{"formula": "V7Cr", "sg": "I4/mmm, tetragonal", "case": "(100) facet, thickness t = 4.2 Å", "xc": "vdW-DF-C09", "remark": "doubtful: it includes the strain energy of another functional's geometry", "surface energy γ [J m-2]": 3.13}
{"formula": "LaN2", "sg": "Fm-3m, cubic", "xc": "r²SCAN", "unit cell dimension a [Å]": 5.836, "mass density [g cm⁻³]": 5.577, "mean NN distance [Å]": 2.527, "minimum distance between any two atoms [Å]": 2.527}
{"formula": "CuAl5", "sg": "Pmmm, orthorhombic", "case": "(110) facet, thickness t = 9.0 Å", "xc": "DFT-LDA", "remark": "doubtful: it includes the strain energy of another functional's geometry", "surface energy γ [J m-2]": 0.99}
{"formula": "Sc2Sb2Se3S3", "sg": "Pm, monoclinic", "xc": "HSE06+D3", "V/N [Å³/atom]": 25.1}
{"formula": "Pb6CdSnS8", "sg": "P2/m", "case": "neutral S vacancy (next to 2 Cd and 4 Pb), 32-atom cell, from the pure elements", "xc": "SCAN+rVV10", "remark": "doubtful: it includes the strain energy of another functional's geometry", "defect formation energy [eV]": 2.49}
{"formula": "ZnIn2S2Se2", "sg": "P1, triclinic", "case": "P at the S position (P_S) (site 2 of 2), 1 in every 10 substituted", "xc": "r²SCAN", "unit cell dimension a [Å]": 5.604, "lattice parameter b [Å]": 5.656, "lattice constant c [Å]": 6.948, "average distance from the impurity site to the 3 nearest atoms [Å]": 2.462, "volumetric strain based on volume per atom [%]": 0.473}
{"formula": "ThPt2B2C", "sg": "I4/mmm", "case": "(100) surface, 3.8 Å film", "xc": "r²SCAN", "work function Φ [eV]": 4.37}
{"formula": "Ca4Sn2S3O5", "sg": "Pm, monoclinic", "xc": "GGA-PBEsol", "electron effective mass [m_e]": 0.31}
{"formula": "BaAlSnH", "case": "(11-20) film, about 11 Å thick (on the ordered crystal's own axes), with F for the outermost H", "xc": "r²SCAN", "theoretical electronic band gap [eV]": 0.62}
{"formula": "ScFe6Ge4", "sg": "R-3m, rhombohedral", "case": "(0001) facet, thickness t = 19.6 Å", "xc": "PBEsol+DMFT", "remark": "not the ground state", "largest persistent d-electron local moment in the paramagnet [μ_B]": 1.922, "maximum equal-time d-shell moment [μ_B]": 2.430, "mass enhancement factor": 3.981}
{"formula": "Sb3AsTe3", "sg": "C2/m, monoclinic", "case": "neutral Te antisite on the Sb site (Te_Sb) (site 3 of 3), 42-atom host supercell, chemical potentials taken from the elemental phases", "xc": "HSE06+D3(BJ)", "remark": "doubtful: it includes the strain energy of another functional's geometry", "defect formation energy [eV]": 1.23}
{"formula": "Mo5Ag", "sg": "P2/m, monoclinic", "case": "(100) facet, thickness t = 8.0 Å", "xc": "GGA-PBEsol", "work function Φ [eV]": 4.06}
{"formula": "YNiGeSi", "sg": "Cmcm", "xc": "r²SCAN", "unit cell dimension a [Å]": 4.016, "lattice parameter b [Å]": 16.68, "lattice constant c [Å]": 4.006, "mass density [g cm⁻³]": 6.148, "mean NN distance [Å]": 2.487, "minimum distance between any two atoms [Å]": 2.298}
{"formula": "InAlO3", "sg": "Pnma, orthorhombic", "case": "(100) facet, thickness t = 10.5 Å", "xc": "TASK", "ionization energy [eV]": 6.80}
{"formula": "Ti5TaIr2", "sg": "P-4m2", "xc": "rev-vdW-DF2", "density of states within about 0.4 eV of the Fermi energy [states/eV per atom]": 1.200}
{"formula": "PdCuZn2", "sg": "P4/mmm, tetragonal", "case": "neutral Cu antisite on the Zn site (Cu_Zn), 32-atom supercell", "xc": "GGA-PBEsol", "density of states within about 0.4 eV of the Fermi energy [states/eV per atom]": 0.330}
{"formula": "TaRh2Ga", "sg": "P4/mmm, tetragonal", "xc": "GGA-PBEsol", "remark": "without LO-TO splitting", "top zone-centre optical mode [cm⁻¹]": 224}
{"formula": "Zr6IrSb2", "sg": "P31m", "case": "neutral Zr interstitial, 27-atom cell, from the pure elements", "xc": "r2SCAN+SOC", "remark": "doubtful: it includes the strain energy of another functional's geometry", "defect formation energy [eV]": 5.02}
{"formula": "La4Pt2AuPb", "sg": "Pmm2, orthorhombic", "xc": "r²SCAN", "unit cell dimension a [Å]": 4.226, "lattice parameter b [Å]": 4.598, "lattice constant c [Å]": 11.53, "mass density [g cm⁻³]": 10.00, "mean NN distance [Å]": 3.046, "average nearest-neighbor distance around Au (CN = 9) [Å]": 3.152}
{"formula": "Rb2SrCdAs2", "sg": "P-4m2", "case": "Ga substituting for Cd, 1 in 4", "xc": "r2SCAN+D3(BJ)", "theoretical largest energy gap near the Fermi level [eV]": 0.631, "theoretical HOMO-LUMO energy gap ΔEHL [eV]": 0.000}
{"formula": "Sr2La2O5", "sg": "Cmce", "case": "Hf substituting for La, 1 in 8", "xc": "optB88-vdW", "M_tot per cell [μ_B]": 1, "maximum atom-resolved spin moment [μ_B]": 0.318}
{"formula": "LiBa2Sr2Bi3O12", "sg": "Fmmm, orthorhombic", "xc": "optB88-vdW", "remark": "doubtful: it includes the strain energy of another functional's geometry", "ΔE_mix vs. Im-3m LiBa4Bi3O12 and Im-3m LiSr4Bi3O12 [meV atom⁻¹]": 1.506}
{"formula": "LuPtAl", "sg": "Pnma, orthorhombic", "case": "neutral Lu vacancy (V_Lu), 24-atom supercell", "xc": "r²SCAN", "density of states within about 0.4 eV of the Fermi energy [states/eV per atom]": 0.424}
{"formula": "Ta2NbIn2S6", "sg": "C2, monoclinic", "case": "neutral In vacancy (V_In), 33-atom supercell", "xc": "optB88-vdW", "density of states within about 0.4 eV of the Fermi energy [states/eV per atom]": 0.359}
{"formula": "Sr3Cu2In4", "sg": "C2/m, monoclinic", "case": "(110) facet, thickness t = 8.6 Å", "xc": "HSE", "remark": "doubtful: it includes the strain energy of another functional's geometry", "surface energy γ [J m-2]": 0.65}
{"formula": "stishovite (SiO2)", "sg": "P42/mnm", "case": "Na substituting for Si, 12.5% Na", "xc": "r2SCAN50", "remark": "doubtful: the cell isn't fully relaxed", "theoretical largest energy gap near the Fermi level [eV]": 4.944, "M_tot per cell [μ_B]": 3, "maximum atom-resolved spin moment [μ_B]": 0.478, "experiment": "undoped SiO2 (P42/mnm): optical gap 8.75 eV (single crystal, 290 K, optical absorption threshold)"}
{"formula": "Mg2Ni3Si", "sg": "R-3m", "case": "neutral Ni-on-Si antisite, 24-atom cell", "xc": "r²SCAN", "density of states within about 0.4 eV of the Fermi energy [states/eV per atom]": 0.593}
{"formula": "Sb2CrS6", "sg": "P-1, triclinic", "case": "P at the S position (P_S) (next to 1 Cr and 2 Sb), 1 in every 24 substituted", "xc": "r2SCAN+rVV10", "remark": "doubtful: it includes the strain energy of another functional's geometry", "ΔE_sub [eV]": 1.38}
{"formula": "CuAu2Te4", "sg": "C2/m, monoclinic", "case": "(001) facet, thickness t = 12.1 Å", "xc": "AM05", "theoretical electronic band gap [eV]": 0.00}
{"formula": "CeAgAs2", "sg": "P4/nmm, tetragonal", "case": "(100) facet, thickness t = 4.0 Å", "xc": "DFT-LDA", "net magnetic moment μ [μB/atom]": 0.15}
{"formula": "Ti5Ni7", "sg": "P-3m1", "case": "(10-10) surface, 4.1 Å film", "xc": "r²SCAN", "mean NN distance [Å]": 2.398, "film thickness (nucleus to nucleus) [Å]": 2.831, "minimum distance between any two atoms [Å]": 2.287}
{"formula": "In8AlGaAs10", "sg": "Cm, monoclinic", "xc": "r²SCAN", "theoretical electronic band gap [eV]": 0.31}